{"formula": "ordered NbW0.5Mo0.5", "sg": "P2/m", "case": "substitutional Sc impurity at the Nb site (Sc_Nb), doped with 12.5% scandium", "xc": "AM05", "DOS within ~0.4 eV of EF [states/eV per atom]": 0.836}
{"formula": "Al2Ga2PAs3", "sg": "Pm", "case": "neutral Al vacancy (next to 4 As), 32-atom cell, from the pure elements", "xc": "GGA-PBEsol", "remark": "doubtful", "formation energy [eV]": 3.9}
{"formula": "ThSiO4", "sg": "I41/amd", "case": "(110) surface, 10.1 Å film", "xc": "r²SCAN", "surface energy γ [J m-2]": 1.3}
{"formula": "TiCrO4", "sg": "Pmn21", "case": "(100) surface, 5.8 Å film", "xc": "GGA-PBEsol", "surface energy γ [J m-2]": 1.1}
{"formula": "ordered Si0.5Ge0.5", "sg": "Cm", "case": "neutral Si vacancy defect (Vac_Si) (site 6 of 6), 36-atom cell, Ge-rich growth conditions", "xc": "LDA", "formation energy [eV]": 3.4}
{"formula": "NbMo intermetallic", "sg": "Cmmm", "case": "(100) facet, 6.4 Å thick layer", "xc": "GGA-PBEsol", "DOS within ~0.2 eV of EF [states/eV per atom]": 1.883}
{"formula": "hafnium titanium vanadium nitride Hf2Ti2VN5", "sg": "Imm2", "xc": "SevenNet-l3i5 (machine-learned potential)", "Debye temperature from elastic constants [K]": 528.4}
{"formula": "LiGaSe2", "sg": "I-42d", "xc": "MACE-MPA-0 (machine-learned potential)", "minimum optical phonon frequency ω_min at the Γ point (imaginary modes negative) [cm⁻¹]": 69.17}
{"formula": "Ge2Si5", "sg": "R3m", "case": "substitutional Ga impurity at the Si site (Ga_Si) (site 3 of 10), site fraction 1/30", "xc": "GGA-PBEsol", "lattice constant a [Å]": 3.901, "cell length c [Å]": 66.73, "avg. dopant–NN distance (4 neighbors) [Å]": 2.407, "relative change in mean atomic volume [%]": 0.397}
{"formula": "C15 Pd2Sr", "xc": "PET-OMat-S (machine-learned potential)", "average volume per atom [A^3/atom]": 21, "measured": "volume 19.97 Å³/atom (diffraction)"}
{"formula": "Ge2HfSi2Ti", "sg": "F222", "xc": "r2SCAN+rVV10", "computed VBM–CBM gap [eV]": 0.0}
{"formula": "ordered In0.5Ga0.5N", "sg": "P3m1", "case": "(11-20) facet, 5.0 Å thick layer", "xc": "HSE06@PBE", "electron affinity [eV]": 4.5}
{"formula": "AsBr2KSn2", "sg": "P-6m2", "case": "(11-20) facet, 6.3 Å thick layer", "xc": "SCAN", "ionization potential [eV]": 4.5}
{"formula": "HfZrTi2Si8", "sg": "Cm", "xc": "SevenNet-l3i5 (machine-learned potential)", "average volume per atom [A^3/atom]": 15}
{"formula": "Cd3S2Se3TeZn3", "sg": "P31m", "case": "(10-10) facet, 12.6 Å thick layer", "xc": "LDA", "ionization potential [eV]": 5.8}
{"formula": "CoPtNi", "case": "(001) film, about 13 Å thick ({0001} on the underlying hexagonal axes), with Al for the outermost Pt", "xc": "GGA-PBE", "mean NN distance [Å]": 2.528, "out-of-plane distance between the outermost atoms [Å]": 10.57, "distance from a substituted site to the nearest host atom in the film [Å]": 2.574}